Simulation summary

Q: What does MACE-MPA-0 (machine-learned potential) give for Tl2PbO3 in Cmcm, no. 63 (remark: without LO-TO splitting)?
A: The top optical phonon is 529 cm⁻¹.

Task: estimate the PBE result for Li2TaNbO6 in P4/m (at 6 GPa).
Answer: volume 11.1 Å³ per atom

Task: estimate the PBE result for inverse spinel Mg2SnO4 in Imma (+3% shear strain between [010] and [001]) (remark: doubtful).
Answer: hole mass (harmonic mean over directions) 2.134 m_e

Q: What does LDA give for Co2P in Fm-3m, no. 225 (on the lattice of Ir2P)?
A: The elastic constant C44 is 43.19 GPa, the largest spin moment on one atom is 0.000 μB, the Poisson's ratio (Hill average) is 0.155, the longitudinal speed of sound in a polycrystal is 4.873 km/s, the transverse speed of sound in a polycrystal is 3.114 km/s and the elastic Debye temperature is 423.5 K.

Q: What does LDA give for Co2Ni3Si10 in C2/m, no. 12 (+1% biaxial strain in the (001) plane)?
A: The density of states within about 0.4 eV of the Fermi level is 0.197 states/eV per atom.

Task: estimate the PET-OMAD-S (machine-learned potential) result for WC-type MoP.
Answer: volume 14.1 Å³ per atom
Experiment gives MoP (P-6m2) a volume of 14.35 Å³/atom (diffraction).

Task: estimate the PBEsol result for InGaPAs in P3m1, no. 156 (at 4 GPa).
Answer: lattice constant a 3.977 Å, lattice constant c 6.640 Å, density 5.303 g/cm³, mean distance to the nearest neighbour 2.425 Å, shortest distance from P to its first shell of neighbours 2.396 Å and longest distance from P to its first shell of neighbours 2.502 Å

Q: What does PBEsol give for NaSi2N3 in Cmc21, no. 36?
A: The longest distance from Si to its first shell of neighbours is 1.768 Å.

Task: estimate the PBEsol result for ZrTiO4 in P2/c (-1% biaxial strain in the (010) plane).
Answer: lattice constant a 5.422 Å, lattice constant b 5.560 Å, lattice constant c 5.703 Å, density 4.436 g/cm³, mean distance to the nearest neighbour 1.946 Å and shortest distance from Zr to its first shell of neighbours 2.043 Å
Measurements on unstrained ZrTiO4 (orthorhombic, Pbcn) find a density of 5.15 g/cm³ (theoretical density from unit cell).

Task: estimate the PBE+D3(BJ) result for SnPtS4 in P2/m (+1% biaxial strain in the (001) plane).
Answer: lattice constant a 5.353 Å, lattice constant b 3.665 Å, lattice constant c 6.225 Å, density 6.011 g/cm³, mean distance to the nearest neighbour 2.429 Å and shortest distance from S to its first shell of neighbours 2.402 Å

Q: What does PET-OMAD-S (machine-learned potential) give for Cs2TiBrI5 in I4mm, no. 107 (remark: without LO-TO splitting)?
A: The top optical phonon is 238 cm⁻¹.

Task: estimate the PBE result for TaNbC2 in Cm (-0.5% uniaxial strain along [001]).
Answer: calculated band gap 0.00 eV

Q: What does HSE06 give for ScAl2N3 in Immm, no. 71 (on the lattice of GaAl2N3)?
A: The calculated band gap is 2.48 eV.

Q: What does r²SCAN give for a two-dimensional (2D) nanosheet of AlBN2 (remark: without LO-TO splitting)?
A: The top optical phonon is 1288 cm⁻¹.

Task: estimate the PBE result for In3AuSn in Cm, no. 8.
Answer: volume 26.2 Å³ per atom

Task: estimate the PBE result for NbSnS2Se2 in P-6m2, no. 187 (at 6 GPa) (remark: doubtful).
Answer: density of states at the Fermi level 0.440 states/eV per atom

Task: estimate the PBE result for Zr2TiPdSi4 in Pm, no. 6 (-1.2% biaxial strain in the (010) plane).
Answer: density of states within about 0.2 eV of the Fermi level 0.505 states/eV per atom

Q: What does r²SCAN give for TaSiCSn in Pmm2, no. 25 (at 5 GPa)?
A: The longest distance from Ta to its first shell of neighbours is 3.043 Å and the change in volume is -3.628 %.

Q: What does HSE06@PBE give for Sr2SnS4 in Ama2, no. 40 (+2.4% biaxial strain in the (010) plane)?
A: The calculated smallest direct gap is 3.386 eV.

Q: What does r²SCAN give for ordered Mg0.6Zn0.4O in R-3m, no. 166 (-4.5% biaxial strain in the (0001) plane)?
A: The mean electron mass is 0.38 electron masses.

Q: What does revTPSS give for TiW4Ru5 in P4/mmm, no. 123 (+2.4% biaxial strain in the (001) plane)?
A: The volume is 14.7 Å³ per atom.

Q: What does r²SCAN give for Ta2O5 in I4/mmm, no. 139?
A: The volume is 18.8 Å³ per atom.
In the lab, Ta2O5 (Pmmm) shows a volume of 12.73 Å³/atom (diffraction).

Q: What does PBEsol give for CsCl-type CoSi in Pm-3m, no. 221 (at 1.5 GPa)?
A: The net moment is 0.21 μB per atom.

Task: estimate the LAK result for Pd (-2% biaxial strain in the (001) plane).
Answer: density of states within about 0.2 eV of the Fermi level 2.118 states/eV per atom, mean Fermi velocity 2.698 10⁵ m/s, energy relative to the unstrained cell 3.378 meV/atom and mean in-plane stress, positive in tension -1.714 GPa

Task: estimate the PET-OMat-S (machine-learned potential) result for Li2AgAl in Fm-3m, no. 225 (remark: without LO-TO splitting).
Answer: top optical phonon 383 cm⁻¹

Task: estimate the PBEsol result for B6N5P in R3, no. 146 (-3.6% biaxial strain in the (0001) plane).
Answer: mean electron mass 0.39 electron masses

Task: estimate the PBEsol result for KLaHfRuO6 in F-43m, no. 216.
Answer: density 7.271 g/cm³, mean distance to the nearest neighbour 2.134 Å, lattice constant a 7.967 Å and mean distance from the Ru site to its 6 nearest neighbours 1.953 Å

Q: What does PBEsol give for Sc2GaIn3N6 in Cm, no. 8?
A: The volume is 11.7 Å³ per atom.

Q: What does PBEsol give for SrSnPb2 in P4/mmm, no. 123 (at 1.5 GPa)?
A: The volume is 28.3 Å³ per atom.

Task: estimate the GFN1-xTB (tight binding) result for In5AlN6 in P3m1, no. 156.
Answer: volume 16.6 Å³ per atom

Q: What does PBEsol+D3(BJ) give for wurtzite BP (-2% biaxial strain in the (0001) plane)?
A: The mean electronic relative permittivity is 9.340.
Measurements on unstrained BP (zinc-blende, F-43m) find an electronic permittivity of 8.2.

Q: What does PET-OMAD-S (machine-learned potential) give for lautite (CuAsS) in Pnma, no. 62?
A: The volume is 18.9 Å³ per atom.
Experimentally, it has a volume of 19.37 Å³/atom (diffraction).